[bond-order (force field)] Cd2SeTe (R3m), -1.2% biaxial strain in the (0001) plane: average volume per atom = 30.2 Å³/atom
[EAM (force field)] WPb2 (P6_222), +1% biaxial strain in the (0001) plane: average volume per atom = 26.2 Å³/atom
[PET-OMat-S+D3(BJ) (machine-learned potential)] Ga2AlSbAs2 (P3m1), -1% uniaxial strain along [11-20]: average volume per atom = 24.9 Å³/atom
[vdW-DF] tetragonal ZrO2: average volume per atom = 12.0 Å³/atom [experiment: volume 11.16 Å³/atom (diffraction)]
[GGA-PBE] stannite-type Cu2ZnSnSe4, +1.6% uniaxial strain along [100]: average volume per atom = 24.1 Å³/atom [experiment: unstrained Cu2ZnSnSe4 (I-42m): volume 22.93 Å³/atom (diffraction)]
[PET-MAD-S 1.6 (machine-learned potential)] La2Ag4LiMg (P4/mmm): average volume per atom = 23.5 Å³/atom
[GGA-PBEsol] SnWO5 (Pm), +1.6% biaxial strain in the (001) plane: average volume per atom = 14.0 Å³/atom
[LAK] Sc2InB2N5 (R-3m): average volume per atom = 9.6 Å³/atom
[GGA-PBEsol] scheelite SrWO4 (I4_1/a), at 2.5 GPa: average volume per atom = 14.0 Å³/atom
[GGA-PBEsol] InBSbAs (Pmm2): average volume per atom = 23.0 Å³/atom
[PET-OMat-S (machine-learned potential)] wurtzite AlSb, at 0.5 GPa: average volume per atom = 29.9 Å³/atom [experiment: AlSb (F-43m) at ambient pressure: volume 28.86 Å³/atom (diffraction)]
[rev-vdW-DF2] GaB7N8 (Imm2), at 0.5 GPa: average volume per atom = 9.6 Å³/atom